DFT results

Formula, Space group, Case, measured, Method, Remark, Result
SnSe, #87, P = 1 GPa, "SnSe (orthorhombic distorted rock salt, Pnma) at ambient pressure: density = 6.18 g/cm³ (300 K)", HSE06 hybrid DFT, -, lattice parameter a 11.50 Å; c lattice constant 3.888 Å; mass per unit volume 5.106 g cm⁻³; mean nearest-neighbor separation 2.694 Å; shortest Sn nearest-neighbour distance 2.694 Å; longest center-to-vertex distance in the Sn coordination polyhedron 3.172 Å
LuAlO3, #160, -, -, HSE06 hybrid DFT, -, electron band mass 1.34 m0
PtNi4, I4/mmm, -, -, r2SCAN+rVV10, -, net magnetization 0.67 μB/atom
SnHg3Se4, #121, under uniaxial strain of +1% in the [100] direction, -, HSE06 hybrid DFT, -, theoretical minimum direct band gap 1.620 eV; elastic strain energy 0.173 meV per atom; longitudinal stress in uniaxial tension (+) or compression (−) 0.175 GPa
Ba2ScBiPb2O9, #65, -, -, HSE06 hybrid DFT, -, mass per unit volume 8.135 g cm⁻³; mean nearest-neighbor separation 2.210 Å; lattice parameter a 5.905 Å; cell parameter along the b axis 17.81 Å; c lattice constant 4.220 Å; average Pb-site bond length (6 nearest neighbors) 2.123 Å
BaPdIrSi2, #119, -, -, r2SCAN meta-GGA, -, volume per atom 21.2 Å^3/atom
WC-type MoP, -, (11-20) in-plane biaxial strain of +2%, -, r2SCAN+D3(BJ), -, DOS near E_F (about ±0.2 eV) 0.372 states/eV per atom; ⟨v_F⟩ 6.401 10⁵ m/s; elastic strain energy 17.44 meV per atom; half-trace of the in-plane stress tensor (compression negative) 9.605 GPa
PtAu2AgIn2, R3m, at 4.5 GPa, -, r2SCAN meta-GGA, -, volumetric strain -4.089 %
LuCu4, #87, -, -, r2SCAN meta-GGA, -, volume per atom 14.2 Å^3/atom
AgBiTe, C2/c, -, -, DFT (PBEsol), -, bulk modulus B_0 34 GPa
ilmenite-type ZnSiO3, -, under uniaxial strain of +2.4% in the [0001] direction, unstrained ZnSiO3 (C2/c): volume = 11.05 Å³/atom (diffraction), DFT (PBEsol), -, volume per atom 9.2 Å^3/atom
SnO2, #227, -, SnO2 (P42/mnm): volume = 11.92 Å³/atom (diffraction), PET-OMat-S (machine-learned potential), -, volume per atom 15.5 Å^3/atom
ordered Cd0.6Hg0.4S0.2Se0.8, #160, -, -, DFT (PBEsol), -, volume per atom 27.8 Å^3/atom
Sn2Ta2O7, #12, "(001) in-plane biaxial strain of +3%, no out-of-plane cell relaxation", -, DFT (PBEsol), -, hole effective mass (harmonic mean over directions) 0.983 m0; elastic strain energy 17.09 meV per atom; half-trace of the in-plane stress tensor (compression negative) 6.464 GPa
Y2TaP3O, #71, -, -, HSE06 hybrid DFT, -, volume per atom 19.7 Å^3/atom
NaCl-type ZnS, -, initially in the B1 phase, "ZnS (10-layer polytype, P63mc): volume = 19.76 Å³/atom (diffraction)", CHGNet 0.3.0 (machine-learned potential), -, volume per atom 16.7 Å^3/atom
CoPt, #166, P = 9 GPa, "CoPt (L1_0, P4/mmm) at ambient pressure: saturation moment per atom = 0.95 μB (sample only partially ordered, neutron diffraction)", SCAN, -, net magnetization 1.07 μB/atom
PbCdF4, P4/mmm, -, -, LAK, doubtful: it includes the strain energy of another functional's geometry, formation energy from the elements -2.77 eV atom⁻¹
GaAl4BP6, #156, keeping the GaAl4BAs6 lattice, -, HSE06 hybrid DFT, -, theoretical bandgap 1.39 eV
NiFe, #166, -, -, HSE06 hybrid DFT, doubtful: it includes the strain energy of another functional's geometry, formation energy from the elements 0.00 eV atom⁻¹
Hf4Ru5In, #123, -, -, r2SCAN+SOC, -, formation energy from the elements -0.75 eV atom⁻¹
ordered FeCo2Si1.5Ge0.5, #25, -, -, TM, -, net magnetization 0.46 μB/atom
MgVF6, C2/m, C2/m order with 100% unlike pairs, -, DFT (PBEsol), -, net magnetization 0.12 μB/atom
BaCo2F6, P-31m, -, -, rSCAN, -, maximum site-projected spin moment 2.628 μ_B